{"compound": "ScPt6In", "space_group": "P4/mmm, no. 123", "method": "PET-OMat-S (machine-learned potential)", "remark": "without LO-TO splitting", "maximum zone-center phonon frequency (no LO-TO splitting) [cm^-1]": 238}
{"compound": "Sn2Ge2SSe3", "space_group": "R3m, no. 160", "system": "-0.75% uniaxial strain along [11-20]", "method": "r2SCAN", "remark": "without LO-TO splitting", "maximum zone-center phonon frequency (no LO-TO splitting) [cm^-1]": 243}
{"compound": "Ga7P3AsSb3", "space_group": "R3m", "method": "r2SCAN", "remark": "without LO-TO splitting", "maximum zone-center phonon frequency (no LO-TO splitting) [cm^-1]": 361}
{"compound": "Ti2LiSb3", "space_group": "P-4m2, no. 115", "method": "PBEsol", "remark": "without LO-TO splitting", "maximum zone-center phonon frequency (no LO-TO splitting) [cm^-1]": 414}
{"compound": "TaRhNi2", "space_group": "P4/mmm", "method": "LDA", "remark": "without LO-TO splitting", "maximum zone-center phonon frequency (no LO-TO splitting) [cm^-1]": 265}
{"compound": "MgZnSeS", "space_group": "P1", "system": "-2.4% biaxial strain in the (001) plane", "method": "PBEsol", "remark": "without LO-TO splitting", "maximum zone-center phonon frequency (no LO-TO splitting) [cm^-1]": 357}
{"compound": "CoV", "space_group": "Pm-3m, no. 221", "method": "vdW-DF2", "remark": "without LO-TO splitting", "maximum zone-center phonon frequency (no LO-TO splitting) [cm^-1]": 183}
{"compound": "LuGaF6", "space_group": "R-3, no. 148", "method": "WC", "remark": "without LO-TO splitting", "maximum zone-center phonon frequency (no LO-TO splitting) [cm^-1]": 613}
{"compound": "CsRbSe", "space_group": "P4_2/mmc, no. 131", "method": "PBEsol", "remark": "without LO-TO splitting", "maximum zone-center phonon frequency (no LO-TO splitting) [cm^-1]": 106}
{"compound": "Ni2GeO4", "space_group": "Fd-3m", "system": "-2% biaxial strain in the (001) plane", "method": "r2SCAN", "remark": "without LO-TO splitting", "maximum zone-center phonon frequency (no LO-TO splitting) [cm^-1]": 761}
{"compound": "Pb5SSe4", "space_group": "R3m, no. 160", "method": "PBEsol", "remark": "without LO-TO splitting", "maximum zone-center phonon frequency (no LO-TO splitting) [cm^-1]": 233}
{"compound": "ZrO2", "space_group": "R-3m", "method": "r2SCAN+D3(BJ)", "remark": "without LO-TO splitting", "maximum zone-center phonon frequency (no LO-TO splitting) [cm^-1]": 573, "observed": "ZrO2 (monoclinic, P21/c): highest zone-centre phonon 753 cm⁻¹ (powder, Raman spectroscopy)"}
{"compound": "Zr2CO", "space_group": "R-3m", "method": "HSE06", "remark": "without LO-TO splitting", "maximum zone-center phonon frequency (no LO-TO splitting) [cm^-1]": 655}
{"compound": "Na2MgZrSe4", "space_group": "P2/m, no. 10", "system": "-0.5% biaxial strain in the (010) plane", "method": "r2SCAN", "remark": "without LO-TO splitting", "maximum zone-center phonon frequency (no LO-TO splitting) [cm^-1]": 275}
{"compound": "ScAgCuCd", "space_group": "F-43m, no. 216", "method": "SevenNet-l3i5 (machine-learned potential)", "remark": "without LO-TO splitting", "maximum zone-center phonon frequency (no LO-TO splitting) [cm^-1]": 174}
{"compound": "TaCuAl4", "space_group": "P4/mmm, no. 123", "method": "PBEsol", "remark": "without LO-TO splitting", "maximum zone-center phonon frequency (no LO-TO splitting) [cm^-1]": 324}